## NaInOS (Pmm2)
PBE results
ΔEf: -1.13 eV/atom

## FeB-type NiY (Pnma)
SevenNet-0 (machine-learned potential) results
atomic volume: 20.2 Å³/atom
experiment: volume 20.34 Å³/atom (diffraction)

## orthorhombic ordered Ba₀.₅Sr₀.₅Hf₀.₅Ti₀.₅O₃ (Pmmm)
r2SCAN results
remark: doubtful
reciprocal of the direction-averaged inverse hole effective mass: 1.297 mₑ

## 1T-SnSSe
PBEsol+D3 results
reciprocal of the direction-averaged inverse hole effective mass: 0.549 mₑ

## AuCuO (Cmme)
PBEsol results
remark: doubtful
highest Γ-point phonon frequency of the simulation cell: 672.2 1/cm

## tetragonal ZrNbO₄ (P4/mmm), +3.6% uniaxial strain parallel to [110]
PBEsol results
average transverse strain: -0.832 %

## cubic Y₄PTe₃ (Pm3̄m)
PBE results
lowest optical phonon frequency at Γ (imaginary shown as negative): 12.86 1/cm

## orthorhombic Sn₄Na₉ (Cmcm), (001) in-plane biaxial strain of +2%
r2SCAN results
first-shell Na bond distance (max.): 4.095 Å
εzz (z normal to the (001) plane): -0.177 %

## monoclinic ScYSi₂O₇ (C2), +2% uniaxial strain parallel to [100]
PET-MAD-S 1.6 (machine-learned potential) results
strain energy: 3.502 meV/atom
axial stress under uniaxial loading (tensile positive): 4.630 GPa

## tetragonal AlIn₂As₃ (I4̄m2), cell parameters taken from In₂AlP₃
PBE results
incompressibility: 90 GPa

## cuprite (Cu₂O), (001) in-plane biaxial strain of -1.5%
PBEsol results
density ρ: 6.295 g/cm^3
average nearest-neighbor distance: 1.831 Å
min. Cu–1NN distance: 1.831 Å
first-shell Cu bond distance (max.): 1.831 Å
εzz (z normal to the (001) plane): 2.657 %
experiment: unstrained Cu2O (Cu2O type, Pn-3m): density 6.1 g/cm³ (293 K, X-ray density)

## rhombohedral InPdAg₂Au (R3m)
PBEsol results
ΔEf: -0.07 eV/atom

## trigonal ordered WS₁.₂₅Se₀.₇₅ (P3m1), (0001) in-plane biaxial strain of -1.5%
LDA (VWN) results
calculated smallest direct gap: 1.192 eV

## trigonal Hf₆O (P3̄1m)
WC results
electronic density of states near the Fermi level (within about 0.2 eV): 0.513 states/eV per atom

## MnFeGe4 (I422)
PBE results
remark: doubtful: it includes the strain energy of another functional's geometry
ΔEf: -0.06 eV/atom

## orthorhombic ordered AlP₀.₇₅As₀.₂₅ (Amm2)
r²SCAN+D4 results
static εr: 9.6